[PET-MAD-S 1.6 (machine-learned potential)] Zr2N2Te (P63/mmc), +2% biaxial strain in the (0001) plane: lowest zone-center optical phonon frequency (negative if imaginary) = 62.80 cm-1
[BLYP] Ga3B2P5 (Imm2) (remark: doubtful: it includes the strain energy of another functional's geometry): heat of formation = -0.24 eV atom⁻¹
[SevenNet-0 (machine-learned potential)] Pb2SnSe2Te (P-3m1): V/N = 31.0 Å^3/atom
[BLYP] Sr2ScLaIr (P4/mmm): N(E) within ~0.2 eV of E_F = 1.437 states/eV per atom
[WC] PtTeO4 (I-4) (remark: doubtful: it includes the strain energy of another functional's geometry): heat of formation = -0.41 eV atom⁻¹
[PET-MAD-S 1.6 (machine-learned potential)] In2AlGaTeSe3 (Cm): heat of formation = -0.61 eV atom⁻¹
[BEEF-vdW] BiGaO2S (P4mm): harmonic average of the effective mass of holes over crystal directions = 0.842 mₑ, Voigt–Reuss–Hill shear modulus = 38.47 GPa, Hill-averaged Young's modulus = 101.0 GPa, elastic stiffness c11 = 151.6 GPa, elastic stiffness c12 = 101.7 GPa
[WC] MgZn3O4 (P3m1), +1.5% uniaxial strain along [0001]: theoretical bandgap = 1.27 eV [experiment: MgZn3O4 (alloy, P63mc): band gap 3.83 eV (film, optical absorption)]
[GGA-PBEsol] LaCoAgSi2 (F222): V/N = 17.4 Å^3/atom
[PET-MAD-S 1.6 (machine-learned potential)] Ga5PAs4 (I-4m2), -0.8% biaxial strain in the (001) plane: strain energy E_s = 0.983 meV atom⁻¹, average in-plane normal stress (+ tensile, − compressive) = -0.890 GPa
[PET-OMat-S (machine-learned potential)] B2NP (P-4m2), -3% biaxial strain in the (110) plane: strain energy E_s = 27.21 meV atom⁻¹, average in-plane normal stress (+ tensile, − compressive) = -17.56 GPa
[SevenNet-0 (machine-learned potential)] Mg2Ni3As (R-3m): heat of formation = -0.40 eV atom⁻¹
[PBEsol+D3(BJ)] Sn2TeSe4S2 (C2): heat of formation = -0.31 eV atom⁻¹
[DFT-LDA] Cu2GaSi (P4/mmm), on the lattice of Ni2GaSi (remark: doubtful): mean carrier speed at the Fermi energy = 8.793 10⁵ m/s
[TPSS] Zn2RhCu (P4mm): theoretical bandgap = 0.00 eV
[HSE06 hybrid DFT] GeS2 (I-42d) (remark: doubtful: it includes the strain energy of another functional's geometry): heat of formation = -0.37 eV atom⁻¹ [experiment: GeS2 (P21/c): formation enthalpy -125 kJ/mol (at 298 K, by fluorine bomb calorimetry)]